compound & symmetry & case & observed & method & remark & result \\
\hline
trigonal YGe₂SbTe₅ & P3m1, #156 & P = 2 GPa & - & rev-vdW-DF2 & doubtful & electron effective mass 0.39 mₑ \\
rhombohedral InGaO₃ & R32, #155 & - & InGaO3 (P63/mmc): volume 11.42 Å³/atom (diffraction) & DFT (PBEsol) & - & volume per atom 11.2 A^3/atom \\
Na3As-type sodium antimonide & - & - & volume 29.48 Å³/atom (diffraction) & MACE-MPA-0+D3(BJ) (machine-learned potential) & - & volume per atom 27.5 A^3/atom \\
orthorhombic ordered Zr₀.₅Ti₀.₅N & Cmmm, #65 & +1% biaxial (010) strain at constant perpendicular cell length & - & DFT (r2SCAN) & - & average DOS within approximately ±0.4 eV of the Fermi level 0.395 states/eV per atom; strain-induced change in total energy 3.866 meV per atom; mean biaxial stress (tension positive) 6.028 GPa \\
trigonal TiSnS₄ & P3m1, #156 & uniaxial ε_[112̄0] = -2.25%, ε_⊥ = 0 & - & PBE+D3(BJ) & - & mean NN distance 2.480 Å; d_min(Sn–first shell) 2.529 Å; maximum first-shell bond length around tin 2.546 Å \\
monoclinic AsB₃O₆ & C2, #5 & +1% axial strain in the [001] direction & - & GLLB-SC & doubtful & directional harmonic mean hole mass ⟨1/m_h*⟩⁻¹ 4.402 mₑ \\
Pb2NbZrO6 & Fm-3m & - & - & MACE-MPA-0 (machine-learned potential) & without LO-TO splitting & highest-frequency Γ mode without LO–TO splitting 672 cm^-1 \\
rhombohedral ordered Sc₀.₈In₀.₂N & R3̄m, #166 & - & - & WC & - & directional harmonic mean hole mass ⟨1/m_h*⟩⁻¹ 0.382 mₑ \\
tetragonal Sn₂ZrTiO₆ & P4mm, #99 & P = 2 GPa & - & DFT (PBE) & - & volume per atom 13.8 A^3/atom \\
hexagonal ordered Ga₀.₅In₀.₅N & P6̄m2, #187 & - & - & PET-OMat-S (machine-learned potential) & - & E_form 0.06 eV atom⁻¹ \\
rutile titanium dioxide & P4₂/mnm, #136 & +0.75% axial strain in the [001] direction & - & DFT (PBEsol) & - & strain-induced change in total energy 0.713 meV per atom; tension-positive uniaxial stress 2.849 GPa \\
RuCo4Cu & C2/m & +2.4% uniaxial strain along [100] & - & DFT (PBEsol) & - & net spin moment 1.06 μ_B/atom \\
cubic double perovskite Sr2MnWO6 & Fm-3m & - & Sr2MnWO6 (P21/c): ordered moment 4.54 μB (for Mn, 2.4 K, neutron powder diffraction) & HSEsol & - & maximum spin magnetic moment on a single atom 4.505 μ_B \\
full-Heusler FeCo₂In & - & - & - & DFT (PBEsol) & doubtful & average DOS within approximately ±0.2 eV of the Fermi level 0.330 states/eV per atom; spin polarization P close to the Fermi level 26.45 % \\
HfZrCl8 & P2 & -1% biaxial strain in the (100) plane & - & DFT-LDA & - & theoretical E_g 3.45 eV \\
body-centered cubic strontium & - & - & Sr (Fm-3m): bulk modulus 12.4 GPa (quoted experiment) & DFT (PBE) & - & bulk modulus B_0 12 GPa \\
SnGe3 & P3m1 & +2.4% uniaxial strain along [0001] & - & GFN1-xTB (tight binding) & - & strain-induced change in total energy 3.848 meV per atom; tension-positive uniaxial stress 1.759 GPa \\
tetragonal Co₃Pt₂Si₁₀ & I4/mmm, #139 & - & - & PET-OMat-S (machine-learned potential) & - & G_VRH 48.98 GPa; modulus of elasticity (Hill average) 132.1 GPa; elastic modulus C11 228.2 GPa; elastic modulus C12 74.91 GPa; elastic modulus C13 123.5 GPa; elastic modulus C33 205.4 GPa \\
rhombohedral Na₂HCl & R3̄m, #166 & - & - & DFT (PBEsol) & - & electron effective mass 0.52 mₑ \\
HfO2 & Pca21 & -2.4% uniaxial strain along [010] & - & DFT (PBEsol) & - & strain-induced change in total energy 6.333 meV per atom; tension-positive uniaxial stress -7.565 GPa \\
orthorhombic CuBiSCl₂ & Cmcm, #63 & -2% axial strain in the [010] direction & unstrained CuBiSCl2 (Cmcm): volume 21.81 Å³/atom (diffraction) & DFT (PBEsol) & doubtful: it relaxed to a cell whose proportions differ from the given one's by over 8% & volume per atom 20.8 A^3/atom \\
orthorhombic ordered Zr₀.₅Ti₀.₅Si₂ & Amm2, #38 & -0.5% equibiaxial strain in (001) & - & DFT (PBE) & - & theoretical E_g 0.00 eV \\
trigonal AgCuAl & P3m1, #156 & - & - & DFT (PBEsol) & - & lattice parameter along the a axis 2.810 Å; unit-cell parameter c 6.408 Å; theoretical density 7.518 g/cc; mean NN distance 2.604 Å; d_min(Al–first shell) 2.544 Å; maximum first-shell bond length around aluminum 2.810 Å \\
trigonal ordered W₀.₅Mo₀.₅N & P3̄m1, #164 & -1.5% equibiaxial strain in (0001) & - & SevenNet-l3i5 (machine-learned potential) & - & volume per atom 10.1 A^3/atom \\
orthorhombic Hf₂ZrTiO₈ & Cmm2, #35 & -3% axial strain in the [100] direction & - & MS2 & - & directional harmonic mean hole mass ⟨1/m_h*⟩⁻¹ 1.957 mₑ \\
monoclinic SnSi₅Ge₆ & Pm, #6 & +0.8% axial strain in the [100] direction & - & GLLB-SC & - & theoretical E_g 0.56 eV \\
rhombohedral ordered Al₀.₅Ga₀.₅N & R3̄m, #166 & in the unit cell of ScGaN₂ & - & PET-OMAD-S+D3(BJ) (machine-learned potential) & - & G_VRH 69.18 GPa; modulus of elasticity (Hill average) 176.2 GPa; elastic modulus C11 329.1 GPa; elastic modulus C12 43.26 GPa; elastic modulus C13 5.55 GPa; elastic modulus C33 402.6 GPa \\
monoclinic PtPdSe₄ & P2₁/c, #14 & +1% equibiaxial strain in (001) & - & rev-vdW-DF2 & - & mean biaxial stress (tension positive) 1.101 GPa \\
MgZn5O6 & P3m1 & +3% biaxial strain in the (10-10) plane & - & PET-OMAD-S (machine-learned potential) & - & strain-induced change in total energy 11.97 meV per atom; mean biaxial stress (tension positive) 5.372 GPa \\
rhombohedral Cu₂TaNbO₆ & R3, #146 & - & - & DFT (PBE) & - & electron effective mass 0.57 mₑ \\
orthorhombic KCNTe & Pbcm, #57 & - & - & DFT (PBEsol) & - & lowest q = 0 optical phonon frequency ν_opt (minus sign if imaginary) 33.81 cm^-1; mean clamped-ion dielectric constant 3.816; n_avg (long-wavelength limit, mean over directions) 1.954 \\
hexagonal LaB₂ & P6/mmm, #191 & -1.5% equibiaxial strain in (112̄0) & - & DFT (PBE) & doubtful & strain-induced change in total energy 5.198 meV per atom \\